Q: What does DFT (LDA) give for CuZn (R3̄m, #166)?
A: The formation energy is -0.08 eV/atom.
As measured, CuZn (Pm-3m) has a formation enthalpy of -23 kJ/mol.

Task: estimate the DFT-HSE06 result for ordered MoSSe₀.₅Te₀.₅ (P3m1, #156) (-3% biaxial strain parallel to (0001), zero out-of-plane strain).
Answer: calculated smallest direct gap 1.631 eV

Task: estimate the DFT (LDA) result for MgCuSbBr (P4/mmm).
Answer: calculated band gap 0.00 eV

Task: estimate the revPBE result for Mn₃Zn₂Al (P4/mmm, #123).
Answer: net magnetic moment 1.40 μB/atom

Task: estimate the DFT-PBE result for κ-Al₂O₃ (biaxially strained by +2.4% in the (010) plane).
Answer: energy relative to the unstrained cell 11.12 meV/atom and mean in-plane stress, positive in tension 7.935 GPa

Task: estimate the DFT-PBE result for YSc3AlInP6 (Pmm2).
Answer: density of states within about 0.4 eV of the Fermi level 0.171 states/eV per atom

Q: What does AM05 give for matlockite-type BaFCl (P4/nmm, #129)?
A: The calculated smallest direct gap is 5.386 eV.

Task: estimate the rVV10 result for GeScSb₃S₇ (P3m1, #156).
Answer: hole mass (harmonic mean over directions) 0.941 m_e, shear modulus (Hill average) 22.93 GPa, Young's modulus (Hill average) 57.98 GPa, elastic constant C11 97.48 GPa and elastic constant C12 32.19 GPa

Task: estimate the DFT (LDA) result for CdZnO2 (P3m1) (-2.25% biaxial strain in the (0001) plane, other dimensions held).
Answer: calculated band gap 0.00 eV

Task: estimate the DFT-PBEsol result for CoNiB (Fmmm, #69).
Answer: calculated band gap 0.00 eV

Q: What does MACE-MPA-0 (machine-learned potential) give for RuO2 (Pa-3)?
A: The volume is 10.0 Å³/atom.
Experiment gives RuO2 (P42/mnm) a volume of 10.45 Å³/atom (diffraction).

Task: estimate the MACE-MPA-0 (machine-learned potential) result for Ir₂NiAg₂Cu₇ (Pmm2, #25).
Answer: bulk modulus 139 GPa